Simulation summary

[DFT-HSE06] NaH3N3C3O3Cl in R3m, rhombohedral: calculated smallest direct gap = 6.405 eV
[DFT-HSE06] CdZnTe2 in Pmm2, +1% biaxial strain in the (001) plane (remark: without LO-TO splitting): top optical phonon = 185 cm⁻¹
[PBEsol+DMFT] Ti2ZrHfN4 in Pmm2, orthorhombic: largest lasting moment of a d shell in the paramagnet = 0.070 μB, largest instantaneous moment of a d shell = 1.409 μB, mass enhancement of the quasiparticles = 1.085
[DFT-HSE06] AlIn3ScN5 in R3m, rhombohedral: calculated band gap = 1.48 eV
[SG4] CdBe3Se2Te2 in Fmm2, orthorhombic: volume = 21.8 Å³ per atom
[DFT-PBEsol] akimotoite (MgSiO3) in R-3, rhombohedral, [11-20], [0001] shear strain component = +2.25% (remark: without LO-TO splitting): top optical phonon = 784 cm⁻¹ [lab value: unstrained MgSiO3 (R-3): highest zone-centre phonon = 802 cm⁻¹ (powder, 293 K, Raman spectroscopy)]
[PET-OMAD-S (machine-learned potential)] hexagonal BiK3 in P63/mmc, hexagonal: elastic constant C44 = 4.65 GPa, Poisson's ratio (Hill average) = 0.252, longitudinal speed of sound in a polycrystal = 2.474 km/s, transverse speed of sound in a polycrystal = 1.424 km/s, elastic Debye temperature = 133.3 K
[HSEsol] SnAg4Au in C2/m, monoclinic: density of states within about 0.2 eV of the Fermi level = 0.235 states/eV per atom
[PET-MAD-S 1.6 (machine-learned potential)] Pd5Mg in Cmmm, orthorhombic, biaxially strained by +2.4% in the (001) plane, cell otherwise fixed (remark: without LO-TO splitting): top optical phonon = 237 cm⁻¹
[MGGAC] CsLiZnF6 in P312, +1.5% shear strain between [11-20] and [1-100]: density of states within about 0.2 eV of the Fermi level = 1.125 states/eV per atom
[r2SCAN+rVV10] Ga5P2Sb3 in R3m, rhombohedral: volume = 25.0 Å³ per atom
[rSCAN] Sn2TiS3Se3 in P3m1, trigonal (remark: doubtful: it includes the strain energy of another functional's geometry): energy of formation = -0.74 eV per atom
[rSCAN] CaLaPdGa in F-43m (remark: doubtful: it includes the strain energy of another functional's geometry): energy of formation = -0.62 eV per atom
[DFT-r2SCAN] AuNaRb2O in P4/mmm, tetragonal: mean electron mass = 0.38 electron masses
[MACE-MPA-0 (machine-learned potential)] Mn2EuSb2 in P3m1, trigonal: energy of formation = -0.24 eV per atom
[WC] HfZrW2V4Ge4 in I4mm: density of states within about 0.4 eV of the Fermi level = 0.627 states/eV per atom
[r2SCAN+D3(BJ)-ATM] Zn2Pt3W in P4/mmm, tetragonal: volume = 14.5 Å³ per atom
[DFT-r2SCAN] Al5As2P3 in R3m, rhombohedral, biaxially strained by +1.5% in the (0001) plane, cell otherwise fixed: energy relative to the unstrained cell = 6.150 meV/atom, mean in-plane stress, positive in tension = 2.965 GPa
[DFT-PBEsol] bcc Mo, +0.5% [110] uniaxial strain: resistivity at 300 K = 5.3 μΩ cm [lab value: unstrained Mo (Im-3m): resistivity = 5.2 μΩ cm (293 K)]
[DFT-PBEsol] Cu3HfS4 in P-43m, cubic (remark: without LO-TO splitting): top optical phonon = 385 cm⁻¹
[PBE0] TaLaCa2O6 in R-3, rhombohedral, biaxially strained by +1.6% in the (0001) plane, cell otherwise fixed: calculated smallest direct gap = 6.026 eV
[SOGGA] Al3Ir2Mn in P4/mmm, tetragonal (remark: without LO-TO splitting): top optical phonon = 433 cm⁻¹
[DFT-PBEsol] GaInN2 in P-4m2, tetragonal: highest zone-centre vibration of the computed cell = 610.9 cm⁻¹, energy of mixing from GaN and InN in the F-43m structure = 46.85 meV/atom
[WC] Sn3Ga2Ba in P6/mmm, hexagonal (remark: doubtful): density of states within about 0.2 eV of the Fermi level = 0.470 states/eV per atom
[vdW-DF2] AlTlSSe in Pm, monoclinic (remark: without LO-TO splitting): top optical phonon = 374 cm⁻¹
[DFT-r2SCAN] Al2CuO4 in Fd-3m, cubic: lattice constant a = 8.072 Å, mean distance to the nearest neighbour = 1.914 Å, mean distance from Al to its 6 nearest neighbours = 1.909 Å [lab value: a = 8.086 Å (partly inverse spinel, inversion parameter 0.20)]
[rigid-ion Morse (force field)] CaSnO3 in R-3, +1% biaxial strain in the (0001) plane: volume = 13.5 Å³ per atom [lab value: unstrained CaSnO3 (R-3): volume = 13.29 Å³/atom (diffraction)]
[MS2] Mo2O3 in R-3c, rhombohedral: density of states within about 0.4 eV of the Fermi level = 0.168 states/eV per atom
[SevenNet-l3i5 (machine-learned potential)] Ga2CaSiN4 in I-42m, tetragonal: shear modulus (Hill average) = 66.92 GPa, Young's modulus (Hill average) = 173.6 GPa, elastic constant C11 = 267.4 GPa, elastic constant C12 = 109.4 GPa, elastic constant C13 = 124.2 GPa, elastic constant C33 = 132.9 GPa
[optB86b-vdW] Mg2Zr2Zn in I4/mmm: energy of formation = -0.10 eV per atom
[DFT-HSE06] AgAuSe2 in C2/m: calculated band gap = 0.00 eV
[AM05] MoHfGe in Pnma, orthorhombic, (100) in-plane biaxial strain of +1.5%: density of states within about 0.4 eV of the Fermi level = 0.488 states/eV per atom